CdHgS2 (space group P3m1), (11-20) surface, 4.2 Å film
functional: PW91
computed minimum direct band gap: 2.144 eV

(112̄0) CuPt-ordered In₀.₅Al₀.₅P surface, 6.0 Å film
functional: PBE0@PBE
computed minimum direct band gap: 1.909 eV
experiment: In0.5Al0.5P (zincblende random alloy, F-43m): smallest direct gap 2.6 eV (film, low-temperature optical absorption)

ordered As₂S₁.₅Se₁.₅ (space group #8), 2D sheet, 3 layers
functional: PBE0@PBE
computed minimum direct band gap: 1.821 eV

(112̄0) ordered Sc₀.₇₅Al₀.₂₅N surface (space group #166), 4.7 Å film
functional: HSE06
computed minimum direct band gap: 0.954 eV

(010) ordered Cd₀.₅Zn₀.₅Te surface (space group #8), 6.6 Å film
functional: HSE06@PBE
computed minimum direct band gap: 2.338 eV

(010) Sn₂GeSeTe₂ surface (space group #11), 8.7 Å film
functional: HSE06@PBE
computed minimum direct band gap: 1.080 eV

MgHg2Te3 (space group I-4m2), (100) surface, 6.9 Å film
functional: HSE06@PBE
computed minimum direct band gap: 1.692 eV

(110) zinc-blende gallium nitride surface (space group #216), 8.0 Å film
functional: LDA
computed minimum direct band gap: 1.550 eV
experiment: bulk GaN (zincblende, F-43m): band gap 3.3 eV (0 K, direct)

(112̄0) wurtzite cadmium selenide surface (space group #186), 8.6 Å film
functional: revTPSS
computed minimum direct band gap: 1.749 eV
experiment: bulk CdSe (α, P63mc): band gap 1.74 eV (298 K)

(110) thortveitite-type magnesium pyroarsenate surface, 10.3 Å film
functional: PBE+D3(BJ)
remark: doubtful: the cells may differ in a second way, such as a distortion that only some of them made, so their differences needn't come from the stated change
computed minimum direct band gap: 3.044 eV

(100) alpha-cristobalite-like carbon dioxide surface, 4.1 Å film
functional: HSE06@PBE
computed minimum direct band gap: 6.900 eV

(100) ordered Zr₀.₅Ti₀.₅O₂ surface (space group #51), 5.8 Å film
functional: HSE06
computed minimum direct band gap: 4.170 eV
experiment: bulk Zr0.5Ti0.5O2 (alloy, Pbcn): band gap 3.65 eV (diffuse reflectance at room temperature)

ordered Ga₀.₂Al₀.₈P (space group #82)
functional: HSE06@PBE
computed minimum direct band gap: 2.812 eV

(112̄0) rhombohedral aluminum carbide surface, 8.3 Å film
functional: HSE06+D3(BJ)
computed minimum direct band gap: 1.914 eV

In2SeS (space group P63mc), sheet, 3 layers
functional: HSE06@PBE
computed minimum direct band gap: 1.593 eV

ordered GaSe₀.₇₅S₀.₂₅ (space group #8), 2D sheet, 1 layer
functional: PBEsol+D3+SOC
computed minimum direct band gap: 2.142 eV

(001) α-cristobalite silica surface (space group #92), 8.8 Å film
functional: HSE06@PBE
computed minimum direct band gap: 5.570 eV
experiment: bulk SiO2 (P42/mnm): optical gap 8.75 eV (single crystal, 290 K, optical absorption threshold)

Mg2SnS3 (space group P-3m1), (10-10) surface, 6.6 Å film
functional: PBEsol
computed minimum direct band gap: 1.890 eV

boron nitride (BN) (space group #187)
functional: rev-vdW-DF2
computed minimum direct band gap: 4.445 eV
experiment: BN (hexagonal (layered), P63/mmc): smallest direct gap 6.42 eV (film, 300 K, photocurrent excitation spectroscopy)

magnesium cadmium zinc sulfide MgCdZn₂S₄ (space group #156)
functional: PBE+D3(BJ)
computed minimum direct band gap: 1.923 eV

(112̄0) Ge₅Si₂C surface (space group #156), 9.4 Å film
functional: LDA
computed minimum direct band gap: 0.277 eV

(112̄0) ZnCdSeTe surface (space group #160), 4.4 Å film
functional: HSE06@PBE
computed minimum direct band gap: 2.816 eV

WSTe (space group #160), 2D sheet, 1 layer
functional: HSEsol
computed minimum direct band gap: 2.267 eV

(101̄0) ordered Mg₀.₅Zn₀.₅O surface (space group #166), 5.3 Å film
functional: PBE+D3(BJ)
computed minimum direct band gap: 1.022 eV
experiment: Mg0.5Zn0.5O (alloy, P63mc): band gap 4.5 eV (film)